formula & space group & system & theory & remark & result & observed \\
\hline
CePtSi & P63/mmc & - & vdW-DF2 & - & cell volume per atom 22.5 Å3/atom & - \\
Ca$_3$MgGe$_4$O$_{12}$ & No. 6 & - & HSE06 & - & calculated minimum direct energy gap 4.246 eV & - \\
BiAs7S12 & Pm & -0.8% biaxial strain in the (010) plane & r2SCAN+D3(BJ) & - & longest As bond length in the first coordination shell 2.680 Å; ε$_{zz}$ (z normal to the (010) plane) 0.280 % & - \\
IrPd5Si3 & I-4m2 & - & PET-OMat-S (machine-learned potential) & - & enthalpy of formation -0.65 eV/atom & - \\
α-TeO$_2$ & No. 92 & (001)-plane biaxial strain: +1% & HSE06 & - & lowest photon energy hν with α ≥ 10 μm⁻¹ 4.616 eV; optical reflectivity at a wavelength of 589 nm 13.23 %; 589 nm refractive index 2.143; 589 nm extinction coefficient 0.000; 193 nm refractive index 1.968; 193 nm extinction coefficient 1.218 & unstrained TeO2 (P41212): refractive index 2.26 (at 633 nm) \\
zircon ScVO$_4$ & - & -1.2% [001] uniaxial strain & HSE06 & - & calculated E$_g$ 4.29 eV & unstrained ScVO4 (I41/amd): optical gap 3.49 eV (77 K, lowest band of the luminescence excitation spectrum) \\
Sb4SSe5 & C2/m & - & PET-OMAD-S (machine-learned potential) & - & lowest optical phonon frequency at Γ (imaginary shown as negative) -63.66 cm^-1 & - \\
Pt$_{12}$CoNi$_2$ & No. 87 & - & BEEF-vdW & - & DOS near E$_F$ (about ±0.4 eV) 1.380 states/eV per atom; spin polarisation near the Fermi level -26.27 %; maximum local spin moment 1.999 μB & - \\
ZnGa$_2$SnO$_6$ & No. 146 & - & TASK & - & lowest photon energy hν with α ≥ 10 μm⁻¹ 5.090 eV; optical reflectivity at a wavelength of 589 nm 9.267 %; 589 nm refractive index 1.875; 589 nm extinction coefficient 0.000; 193 nm refractive index 2.112; 193 nm extinction coefficient 0.318 & - \\
Mg$_4$CoPd$_2$Ag & No. 166 & - & r2SCAN & not the ground state & DOS near E$_F$ (about ±0.2 eV) 0.332 states/eV per atom; spin polarisation near the Fermi level 1.25 %; maximum local spin moment 1.741 μB & - \\
Li2Tl2SiS6 & Cc & - & HSE06 & - & calculated minimum direct energy gap 2.362 eV; m$_h$* (harmonic average over directions) 1.092 m₀ & - \\
L12 ZrIr3 & Pm-3m & at 2 GPa & BEEF-vdW & - & calculated E$_g$ 0.00 eV & - \\
V$_4$AuAlGe$_2$ & No. 187 & - & PBEsol & - & enthalpy of formation -0.02 eV/atom & - \\
TaRu$_2$Al$_5$ & No. 139 & - & r2SCAN & - & enthalpy of formation -0.47 eV/atom & - \\
Ga2Al5Sb7 & R3m & -1% biaxial strain in the (0001) plane & r2SCAN & - & ε$_{zz}$ (z normal to the (0001) plane) 0.501 % & - \\
EuAg$_2$GeSi & No. 107 & - & PET-OMat-S (machine-learned potential) & - & lowest optical phonon frequency at Γ (imaginary shown as negative) 83.44 cm^-1 & - \\
AgFeO$_2$ & No. 194 & AFM ↑↑↓↓ & r2SCAN & doubtful & energy referenced to the calculation started from parallel spins -7.698 meV per Fe atom & - \\
CrIr$_7$ & No. 225 & (111)-plane biaxial strain: +3% & PBEsol & - & cell volume per atom 14.5 Å3/atom & - \\
Ga$_2$AlP$_2$As & No. 139 & - & PBEsol+D3(BJ) & - & cell volume per atom 16.6 Å3/atom & - \\
Sc$_6$Ru$_3$Pd$_2$ & No. 71 & - & r2SCAN+SOC & - & calculated E$_g$ 0.00 eV & - \\
NaCrHfO4 & Pmc21 & - & PBE+U & - & magnetization M 0.43 μB per atom & - \\
NbW$_2$Co$_4$ & No. 107 & - & r2SCAN & - & density 12.29 g/cm3; mean nearest-neighbour distance 2.535 Å; unit-cell parameter a 3.105 Å; length of lattice vector c 19.52 Å; mean bond length between the Co site and its 8 nearest neighbours 2.547 Å & - \\
Ca$_4$NiCo$_3$ & No. 25 & - & r2SCAN & doubtful: it includes the strain energy of another functional's geometry & enthalpy of formation 0.17 eV/atom & - \\
Pt$_2$Pd$_3$Si$_4$ & No. 156 & - & HISS & - & cell volume per atom 15.7 Å3/atom & - \\
C$_6$H$_{11}$AuCl$_2$S$_3$ & No. 19 & -1% [001] uniaxial strain & HSE06+D3 & - & longest H bond length in the first coordination shell 1.096 Å & - \\
Li$_4$TeO$_5$ & No. 87 & - & r2SCAN & - & density 4.261 g/cm3; mean nearest-neighbour distance 1.945 Å; unit-cell parameter a 6.770 Å; length of lattice vector c 4.002 Å; mean bond length between the Li site and its 6 nearest neighbours 2.148 Å & - \\
Ti3Pd3GeSi2 & Imm2 & - & HLE17 & - & m$_h$* (harmonic average over directions) 1.041 m₀; median of the energy distribution of optical transitions 1.898 eV & - \\
SiTe2 & Pa-3 & -0.8% uniaxial strain along [111] & r2SCAN & - & calculated E$_g$ 0.00 eV & - \\
Mo$_3$InO$_9$ & No. 183 & +2.4% [0001] uniaxial strain & vdW-DF-cx & - & DOS near E$_F$ (about ±0.4 eV) 0.324 states/eV per atom; spin polarisation near the Fermi level 9.65 %; maximum local spin moment 0.138 μB & - \\
MnFe$_4$Pt$_3$Pd$_4$ & No. 47 & - & optB86b-vdW & not the ground state & magnetization M 1.52 μB per atom & - \\
Cr4Sn & I4/m & - & r2SCAN & - & cell volume per atom 13.0 Å3/atom & - \\
HfTi$_2$PdNi$_3$P$_4$ & No. 6 & - & r2SCAN & - & avg. 1NN shell distance (P site) 2.440 Å & - \\